Task: estimate the r2SCAN meta-GGA result for tetragonal La$_{3}$MgIn$_{2}$ (P4/mmm).
Answer: In 5p orbital occupancy per atom 2.0 and band center ε_5p − E$_{F}$ of occupied In states -1.36 eV

Q: What does r2SCAN meta-GGA give for La2CoAg (Amm2)?
A: The mean atoms-in-molecules (AIM) basin volume for La is 25.7 Å^3, the mean atoms-in-molecules (AIM) basin volume for Co is 25.6 Å^3 and the mean atoms-in-molecules (AIM) basin volume for Ag is 27.6 Å^3.

Q: What does r2SCAN meta-GGA give for orthorhombic tantalum(V) oxide (Pmma)?
A: The mean atoms-in-molecules (AIM) basin volume for Ta is 9.1 Å^3 and the mean atoms-in-molecules (AIM) basin volume for O is 13.8 Å^3.

Q: What does r2SCAN meta-GGA give for cubic CuSbSe (P2$_{1}$3)?
A: The N(E$_{F}$) with SOC is 0.52 per eV per atom.

Task: estimate the r²SCAN+rVV10 result for orthorhombic platinum ditelluride (Pnma).
Answer: intraband plasma frequency 3.35 eV, Fermi velocity v$_{F}$ (rms) 5.48 ×10⁵ m/s, λ × ρ$_{0}$ 25.1 ×10⁻¹⁶ Ω m², plasma frequency along the direction where it is lowest 3.11 eV, largest principal value of ω$_{p}$ 3.62 eV and product of resistivity and electron mean free path along the most favourable axis 22.2 ×10⁻¹⁶ Ω m²
In experiments on PtTe2 (P-3m1), the plasma energy is 3.43 eV (in the basal plane, 10 K, Drude-Lorentz fit to infrared conductivity).

Task: estimate the r²SCAN+U result for triclinic (VO)$_{3}$(AsO$_{4}$)$_{2}$·2H$_{2}$O (P-1).
Answer: V 3d orbital occupancy per atom 2.9, DOS-weighted average of E − E$_{VBM}$ over occupied V 3d states -3.52 eV, H 1s orbital occupancy per atom 0.4, DOS-weighted average of E − E$_{VBM}$ over occupied H 1s states -8.28 eV, As 4s orbital occupancy per atom 0.5 and DOS-weighted average of E − E$_{VBM}$ over occupied As 4s states -10.01 eV

Task: estimate the r2SCAN meta-GGA result for tetragonal NbCoRh$_{2}$ (P4/mmm).
Answer: ρλ product along the least favorable axis 19.4 ×10⁻¹⁶ Ω m²

Task: estimate the r2SCAN meta-GGA result for rhombohedral Sc$_{4}$Rh$_{3}$ (R-3m).
Answer: intraband plasma frequency 3.69 eV, Fermi velocity v$_{F}$ (rms) 3.98 ×10⁵ m/s, λ × ρ$_{0}$ 15.5 ×10⁻¹⁶ Ω m², plasma frequency along the direction where it is lowest 3.53 eV, largest principal value of ω$_{p}$ 3.99 eV and product of resistivity and electron mean free path along the most favourable axis 13.3 ×10⁻¹⁶ Ω m²

Task: estimate the r2SCAN meta-GGA result for orthorhombic barium vanadium trisulfide (Pnma).
Answer: electron band mass 2.50 m_e

Task: estimate the r2SCAN meta-GGA result for Zn2InGa9 (P6/mmm).
Answer: Ga 4s orbital occupancy per atom 1.3, band center ε_4s − E$_{F}$ of occupied Ga states -5.71 eV, Ga 4p orbital occupancy per atom 2.0 and band center ε_4p − E$_{F}$ of occupied Ga states -4.06 eV

Q: What does r2SCAN meta-GGA give for tetragonal VNiRh$_{6}$ (I4/mmm)?
A: The ε′(633 nm) is -27 and the imaginary part of the dielectric function at 633 nm is 40.

Q: What does r²SCAN+rVV10 give for trigonal Hf$_{2}$TeSe$_{3}$ (P-3m1)?
A: The elastic modulus c$_{11}$ is 114 GPa, the elastic modulus c$_{12}$ is 22.5 GPa, the elastic modulus c$_{13}$ is 7.9 GPa, the elastic modulus c$_{33}$ is 34.1 GPa, the elastic modulus c$_{44}$ is 10.6 GPa and the elastic modulus c$_{14}$ is 3.2 GPa.

Q: What does r²SCAN shifted to the HSE06 gap give for monoclinic Ba$_{2}$InF$_{8}$ (C2/m)?
A: The static index of refraction (electronic only) is 1.65, the electronic dielectric constant is 2.71, the refractive index at 589 nm is 2.00, the birefringence in the long-wavelength limit is 0.124, the birefringence (λ = 589 nm) is 0.647 and the direct absorption edge (α = 1 μm⁻¹) is 1.93 eV.

Q: What does HSE06 hybrid DFT give for Li4Ca2ThAs4 (Immm)?
A: The theoretical band gap is 0.59 eV.

Task: estimate the r2SCAN meta-GGA result for orthorhombic SrCaAl$_{2}$ (Amm2).
Answer: mean atomic volume 31.4 Å³/atom

Q: What does GW (G0W0 from r²SCAN) give for tetragonal SrAgSeF (P4/nmm)?
A: The theoretical band gap is 2.42 eV.